Within SevenNet-0 (machine-learned potential), Co4Cu (Cm) is found to have a compression modulus of 156 GPa.
Within MACE-MPA-0 (machine-learned potential), wurtzite CdTe (P63mc) is found to have a volume of 36.9 Å3/atom. As measured, CdTe (F-43m) has a volume of 34.01 Å³/atom (diffraction).
Within PET-OMAD-S+D3(BJ) (machine-learned potential), LiInW2O8 (lithium indium tungstate) (P2) (remark: without LO-TO splitting) is found to have a highest-frequency Γ mode without LO–TO splitting of 903 cm⁻¹.
Pb3CdSSe3 (R3m) ((0001) in-plane biaxial strain of +2%, no out-of-plane cell relaxation) was studied in PET-OMAD-S (machine-learned potential), where its E(ε) − E(0) equals 7.431 meV/atom and its mean in-plane normal stress in the tension-positive convention equals 2.158 GPa.
Within PBE+D3, AgBi2 (P6/mmm) is found to have a volume of 27.9 Å3/atom.
KScZr2O6 (Amm2) was studied in DFT (LDA), where its hole effective mass (harmonic mean over directions) equals 1.792 mₑ.
Al3BN4 (P3m1) was studied in LAK, where its ΔHf equals -1.29 eV atom⁻¹.
Within DFT (PBE), a sheet of NiCl2 (+2.4% biaxial strain in its plane) (remark: without LO-TO splitting) is found to have a highest-frequency Γ mode without LO–TO splitting of 254 cm⁻¹.
Li6ZnO4 (P42/nmc) (+1% (001) biaxial strain) was studied in HSE06@PBE, where its calculated lowest direct bandgap equals 5.207 eV.
Within DFT (PBEsol), K3TaNb2O9 (Cm) (+3% (001) biaxial strain) is found to have a calculated lowest direct bandgap of 2.674 eV.
Within DFT (LDA), HfCo6Si2Ge4 (P-6m2) is found to have a ρ_calc of 9.289 g/cm^3, an average nearest-neighbor distance of 2.379 angstrom, a lattice parameter along the a axis of 4.905 angstrom, a c-axis lattice parameter of 7.540 angstrom and an average distance from the Hf site to its 20 nearest neighbors of 2.960 angstrom.
Within PBE+D3(BJ), In4TeSe2S (P3m1) is found to have a compression modulus of 26 GPa.
MoSeTe (P-6m2) (-2% (0001) biaxial strain) was studied in GW (G0W0@PBE) (remark: doubtful), where its calculated VBM–CBM gap equals 0.91 eV.
Ba2IrO4 (I4/mmm) (+1.5% [100] uniaxial strain) was studied in DFT (LDA), where its min. optical phonon freq. at Γ (imag. as negative) equals 98.26 cm⁻¹.
Within DFT (PBE), Ge5Si9 (R3m) is found to have a ΔHf of 0.02 eV atom⁻¹.
TaNbC2 (P-6m2) (+2.25% biaxial strain in the (10-10) plane) was studied in AM05, where its DOS at the Fermi level equals 0.832 states/eV per atom and its Fermi-surface average of vF equals 3.613 10⁵ m/s.
Mn2CoNiP2 (P21/m) ([001], [010] shear strain component = +3%) was studied in DFT (PBEsol), where its magnetization M equals 0.84 Bohr magnetons per atom.
Within DFT (PBE), Re2Cr (P-3m1) is found to have a ρ_calc of 16.67 g/cm^3, an average nearest-neighbor distance of 2.656 angstrom, a lattice parameter along the a axis of 2.726 angstrom, a c-axis lattice parameter of 6.569 angstrom and an average distance from the Re site to its 12 nearest neighbors of 2.722 angstrom.
In6As3SbP2 (P31m) was studied in PET-OMAD-S+D3(BJ) (machine-learned potential), where its volume equals 27.3 Å3/atom.
Within DFT (PBE), β-germanium nitride (P63/m symmetry prior to optimization) (remark: doubtful: it includes the strain energy of another functional's geometry) is found to have a ΔHf of -0.06 eV atom⁻¹. In experiments on Ge3N4 (phase not stated), the formation enthalpy is -65.3 kJ/mol (298 K).
Li2NiV3O10 (Pm) was studied in PBE+U, where its lattice parameter along the a axis equals 4.940 angstrom, its unit-cell parameter b equals 3.480 angstrom, its c-axis lattice parameter equals 11.96 angstrom and its conventional unit cell angle β equals 94.70 °.
TiO2 (titanium dioxide) (P3221) was studied in MACE-MPA-0 (machine-learned potential), where its compression modulus equals 34 GPa. Experiment gives TiO2 (tetragonal) a bulk modulus of 210 GPa (single crystal, adiabatic, ultrasonic).
Pb3Si3N8 (P-6) was studied in MACE-MPA-0 (machine-learned potential), where its ΔHf equals 0.03 eV atom⁻¹.
Within hybrid DFT (HSE06), Ge5Si7 (P3m1) (+2% uniaxial deformation along [1-100], cell otherwise fixed) is found to have a calculated VBM–CBM gap of 0.65 eV.